DFT results

With r2SCAN, we obtain for a neutral Mo-on-Al antisite in trigonal MoAl₂Sr₃O₉ (P3̄m1) (45-atom cell) a net spin magnetic moment per cell of 3 μB.

Calculations on an imiterite HgAg₂S₂(010) slab (15.7 Å film) with HSE12s yield a computed electronic band gap of 1.7 eV.

Calculations on neutral Ne in an interstitial position in tetragonal WZrO₄ (I4₁/amd) (24-atom cell) with r2SCAN yield a maximum displacement of a host atom from its unrelaxed position of 0.086 Å.

With optB88-vdW, we obtain for F-site O (3-fold site) in orthorhombic perovskite MnKF₃ (Pnma) (8.33% O) (remark: not the ground state) a computed gap between the highest occupied and lowest unoccupied levels of 0.000 eV.

With PBEsol, we obtain for Pb5S3Se2 (C2/m) a computed electronic band gap of 0.2 eV.

Calculations on Sc-site Cd in monoclinic GaInScN₃ (Cc) (1 in 6) with r2SCAN yield an energy of substitution of 6.1 eV.

With SevenNet-l3i5 (machine-learned potential), we obtain for hexagonal GaCrNbC (P6₃mc) a lowest zone-centre optic mode frequency (negative when imaginary) of 61.65 cm-1.

Calculations on Ir-site Pb in L10 IrV (1 in 16) with optB88-vdW yield a density of states within about 0.4 eV of the Fermi energy of 0.947 states/eV per atom.

Calculations on tetragonal Bi₄Sr₄K₂RbCs (I4mm) with PBEsol yield a mean atomic volume of 46 Å³ per atom.

With HISS, we obtain for a tetragonal PdPtFe₂(110) slab (P4/mmm) (9.5 Å film) a computed electronic band gap of 0.0 eV.

Calculations on Se-site Bi (site 2 of 2) in hexagonal NbSe₂ (P6₃/mmc) (1 in 32) with r2SCAN+D3(BJ) (remark: doubtful: the cells may differ in a second way, such as a distortion that only some of them made, so their differences needn't come from the stated change) yield an energy of substitution of 2.1 eV.

With PBEsol+DMFT, we obtain for a (001) slab of Ni₄Pt₅ (about 8 Å thick ({210} on the underlying cubic axes)) a maximum long-time d-shell magnetic moment in the paramagnetic phase of 0.555 μB, a largest instantaneous d-shell moment m_inst of 1.072 μB and a ratio of the quasiparticle effective mass to the band mass of 1.795.

With r2SCAN+rVV10, we obtain for a tetragonal Al₂Ni₂Co(001) slab (I4/mmm) (14.4 Å film) a surface energy σ of 2.8 J/m^2.

With r2SCAN, we obtain for Zr-site Nb in trigonal In₉Zr₂ (P3̄m1) (1 in 6) a unit-cell parameter a of 6.198 Å, a unit-cell edge length c of 7.981 Å, an average distance from the impurity site to the 12 nearest atoms of 3.146 Å and a change in average atomic volume of 0.416 %.

With r2SCAN, we obtain for the (11-20) surface of La2PtPd (R-3m) (4.2 Å film) a surface energy σ of 1.0 J/m^2.

With SCAN+rVV10, we obtain for Ba2MgAs2 (Cmc21) an orientationally averaged effective hole mass (harmonic average) of 0.445 m₀.

Calculations on tetragonal GaPd₂Pt₂Fe₄Si₂Ge (I4mm) with r2SCAN yield a mean atomic volume of 14 Å³ per atom.

With HSE06, we obtain for Zr-site Bi in tetragonal ZrBaO₃ (I4/mcm) (1 in 8) (remark: doubtful) a computed widest band gap in the vicinity of the Fermi level of 1.605 eV, a net spin magnetic moment per cell of 0.500 μB and a maximum local spin moment of 0.093 μB. As measured, undoped ZrBaO3 (cubic perovskite, Pm-3m) has a band gap of 4.74 eV (UV-visible transmittance).

Calculations on a freestanding sheet of CoC₄N₂H₄Cl₂ with PBEsol+SOC yield a maximum local spin moment of 2.505 μB and a largest orbital moment magnitude on any atom of 0.346 μB.

Calculations on rhombohedral Bi₂Mg₃ (R3̄c) with PBEsol yield a G_VRH of 13.68 GPa, a VRH Young's modulus of 36.44 GPa, an elastic stiffness constant C11 of 68.54 GPa, an elastic stiffness constant C12 of 36.46 GPa, an elastic stiffness constant C13 of 16.01 GPa and an elastic stiffness constant C33 of 57.14 GPa. As measured, Bi2Mg3 (P-3m1) has a shear modulus of 13.4 GPa (resonant ultrasound spectroscopy) and a Young's modulus of 36 GPa (by resonant ultrasound spectroscopy).

Calculations on a hexagonal Al₆Cu₃Sr₂(101̄0) slab (P6̄2m) (13.4 Å film) with HSEsol+SOC yield a WF of 3.0 eV.

Calculations on Se substituting for O (site 3 of 6) in ZnIn2VO6 (P1) (1 in 18) with HSE06 yield a unit-cell parameter a of 5.258 Å, a lattice constant b of 5.400 Å, a unit-cell edge length c of 5.877 Å, an average distance from the impurity site to the 4 nearest atoms of 2.498 Å and a change in average atomic volume of 8.007 %.

With BLYP, we obtain for a neutral Be-on-Zn antisite in tetragonal ZnBeSe₂ (P4̄m2) (32-atom cell, from the pure elements) (remark: doubtful: it includes the strain energy of another functional's geometry) a formation energy of -0.6 eV.

Calculations on vanadium-site Zr in rhombohedral Fe₃VTa₂ (R3̄m) (1 in 4) with PBEsol yield a density of states within about 0.4 eV of the Fermi energy of 1.211 states/eV per atom, a degree of spin polarisation around E_F of -10.84 %, a net spin magnetic moment per cell of 8.927 μB and a maximum local spin moment of 0.845 μB.